Computed values

According to r²SCAN+D3(BJ), a sheet of Hf2S3Te (space group C2/m) (4 layers) has an electron affinity χ of 4.99 eV. When MoTe2 (P63/mmc) is measured, the electron affinity is 4.14 eV (film, 5.6 nm, UPS valence edge combined with the Tauc gap). At the revTPSS level, a freestanding sheet of molybdenum ditelluride (space group P-6m2) (2 layers) shows an electron affinity χ of 3.89 eV. At the HSE06 level, the (100) surface of BaSrRu2O6 (space group I-42m) (5.6 Å film) (remark: doubtful) shows an electron affinity χ of 3.60 eV. According to r²SCAN, the (100) surface of BaLaNO (space group Pca2_1) (3.7 Å film) has an electron affinity χ of 1.04 eV.